## As2 Bi1 Cd3 N1 (P-6m2), at p = 3 GPa
rSCAN results
calculated band gap: 0.00 eV

## rock-salt LiCl (Fm-3m), under biaxial strain of +1% in the (001) plane
HSE06 hybrid DFT results
calculated smallest direct gap: 7.874 eV
observed: unstrained LiCl (rock salt, Fm-3m): band gap 9.4 eV (mostly low-temperature values)

## Mo4 S5 Se3 (P3m1), under biaxial strain of -1.2% in the (0001) plane
PBE+D3(BJ) results
volume: 17.8 Å³ per atom

## Ir1 O4 Sr2 (I4/mmm)
DFT (PBE) results
volume: 14.3 Å³ per atom
observed: Ir1 O4 Sr2 (I41/acd): volume 13.89 Å³/atom (diffraction)

## InYSb2N4 (Pmm2)
PET-OMAD-S (machine-learned potential) results
energy of formation: -0.09 eV per atom

## Co1 Cu1 Pt1 (P3m1)
PET-OMat-S (machine-learned potential) results
elastic constant C44: 61.53 GPa
Poisson's ratio (Hill average): 0.312
longitudinal speed of sound in a polycrystal: 4.673 km/s
transverse speed of sound in a polycrystal: 2.443 km/s
elastic Debye temperature: 345.1 K

## B1 In1 N1 P1 (P3m1)
PET-MAD-S 1.6+D3(BJ) (machine-learned potential) results
shear modulus (Hill average): 57.10 GPa
Young's modulus (Hill average): 150.7 GPa
elastic constant C11: 253.8 GPa
elastic constant C12: 74.77 GPa
elastic constant C13: 60.80 GPa
elastic constant C33: 366.1 GPa

## Ge1 Pd1 Pt3 Si3 (Pm)
DFT (PBEsol) results
shortest distance from Pd to its first shell of neighbours: 2.429 Å
longest distance from Pd to its first shell of neighbours: 2.963 Å